Computed values

According to rev-vdW-DF2, ZrW₂O₈ [P2₁3, cubic] has a C33 of 145 GPa, a C44 of 25.5 GPa and a C66 of 25.5 GPa. Measurements on it find a C44 of 27.4 GPa (alpha, cubic, 300 K, resonant ultrasound).
According to revPBE, Sr(NO₃)₂ [Pa3̄, cubic] has a C33 of 25.6 GPa, a C44 of 8.4 GPa and a C66 of 8.4 GPa. Experimentally, it has a C44 of 15.84 GPa (298 K).
According to BEEF-vdW, filled skutterudite CeFe4P12 [Im-3] has a C33 of 339 GPa, a C44 of 126 GPa and a C66 of 126 GPa.
At the revPBE+D3 level, blue gold (AuIn₂) shows a C33 of 88.6 GPa, a C44 of 22.1 GPa and a C66 of 22.1 GPa.
At the r2SCAN+D3 level, Ca3Fe2Si3O12 [Ia-3d] shows a C33 of 289 GPa, a C44 of 83.0 GPa and a C66 of 83.0 GPa. In the lab, Ca3Fe2Si3O12 (Ia-3d) shows a C44 of 85 GPa (andradite, garnet, single crystal, 298 K, 96 mol% andradite).
At the r²SCAN level, rhombohedral Sb2Te3 [R-3m] shows a C33 of 12.8 GPa, a C44 of 7.0 GPa and a C66 of 24.4 GPa.
According to vdW-DF-cx, defect stannite HgIn₂Te₄ has a C33 of 38.8 GPa, a C44 of 19.0 GPa and a C66 of 24.2 GPa. In the lab, HgIn2Te4 (I-42m) shows a C33 of 44.7 GPa (defect stannite, single crystal, ultrasonic pulse superposition), a C44 of 21.4 GPa (defect stannite, single crystal, 77 K or room temperature, ultrasonic pulse superposition) and a C66 of 24.1 GPa (defect stannite, single crystal, 77 K, ultrasonic).
According to PBE+D3, fcc Ir [Fm-3m] has a C33 of 629 GPa, a C44 of 281 GPa and a C66 of 281 GPa. In the lab, Ir (Fm-3m) shows a C44 of 256 GPa (single crystal, 300 K).
At the BEEF-vdW level, Ti₂SnC MAX phase shows a C33 of 257 GPa, a C44 of 95.5 GPa and a C66 of 88.9 GPa.
According to revPBE+D3, RbTiO(PO₄) [Pna2₁, orthorhombic] has a C33 of 153 GPa, a C44 of 50.6 GPa and a C66 of 43.8 GPa.
According to PBEsol, Rb₂CuCl₄ [Cmce, orthorhombic] has a C33 of 25.1 GPa, a C44 of 13.5 GPa and a C66 of 5.5 GPa.
At the vdW-DF3-opt2 level, pyrochlore Yb₂Ti₂O₇ shows a C33 of 324 GPa, a C44 of 92.4 GPa and a C66 of 92.4 GPa.